First-principles data

With HSE06, we obtain for Ag2Te (silver(I) telluride) (space group Pnma, No. 62) a calculated band gap of 0.41 eV. Experiment gives Ag2Te (P21/c) a band gap of 0.06 eV.
Calculations on LiMnAs (space group P4/nmm, No. 129) with HSE06 yield a calculated least direct gap of 1.94 eV.
With r²SCAN, for the best-conducting or the mean polarisation, we obtain for Li3AgH2 (space group P-3m1) a photon energy at which transitions between bands give an ε2 of 1 for the best-conducting or the mean polarisation of 0.50 eV and an energy of the lowest plasmon for the best-conducting or the mean polarisation of 2.95 eV.
With r²SCAN+D4, we obtain for H2SO4 (sulfuric acid) (space group C2/c, No. 15) an energy of formation of -1.22 eV per atom. As measured, H2SO4 (phase not stated) has a formation enthalpy of -1.196 eV/atom (from rhombic sulfur and gaseous elements).
With r²SCAN, we obtain for CaPbI4 (space group Pmma, No. 51) (remark: or more) an electron mass in the heaviest direction of 50 mₑ.
Calculations on K4AgSnBi2 (space group Pma2, No. 28) with r²SCAN+rVV10 yield a density of 4.54 g/cm³, an energy above competing phases of 58 meV/atom, a cohesive energy of 2.30 eV/atom and a states at Fermi level of 0.13 per eV per atom.
With r²SCAN+rVV10, we obtain for Na3(BF4)F2 (space group P2_1/m, No. 11) a density of 2.72 g/cm³, an energy above competing phases of 44 meV/atom and a cohesive energy of 4.57 eV/atom.
Calculations on RuRh2Be (space group P4/mmm, No. 123) with r²SCAN yield a depth of absorption at 30.4 nm by TDDFT of 15.1 nm, a depth of absorption at 58.4 nm by TDDFT of 4.6 nm, a reflectance at 30.4 nm by TDDFT of 1.29 % and a reflectance at 58.4 nm by TDDFT of 25.1 %.
With the Bethe-Salpeter equation (on r²SCAN's bands), we obtain for Li2Te (lithium telluride) (space group P-43m, No. 215) a binding energy of the lowest singlet exciton by the Bethe-Salpeter equation of 0.194 eV and a separation of the lowest singlet from the first that isn't dark of 1 meV.
Calculations on Li2BeO2 (space group P-3m1, No. 164) with r²SCAN yield an energy of formation of -2.00 eV per atom.
Calculations on Ti3O4F4 (space group P-4m2) with r²SCAN yield a density of 3.68 g/cm³ and a cohesive energy of 6.07 eV/atom.
Calculations on ThAs2 (thorium diarsenide) (space group Pnma, No. 62) with r²SCAN yield a calculated band gap of 0.00 eV.
With HSE06, we obtain for chalcopyrite AgFeSe2 (space group I-42d) a calculated band gap of 1.69 eV. In experiments on it, the band gap is 0.23 eV (chalcopyrite).
With rev-vdW-DF2, we obtain for Sn2SeS (space group Pmc21) a net moment of 0.00 μB per atom.
With HSE06, we obtain for NaIn2AlF6 (space group Fm-3m, No. 225) a calculated band gap of 4.08 eV.
With optB86b-vdW, we obtain for Bi2InAlSe6 (space group R3m, No. 160) a volume of 26.1 Å³ per atom.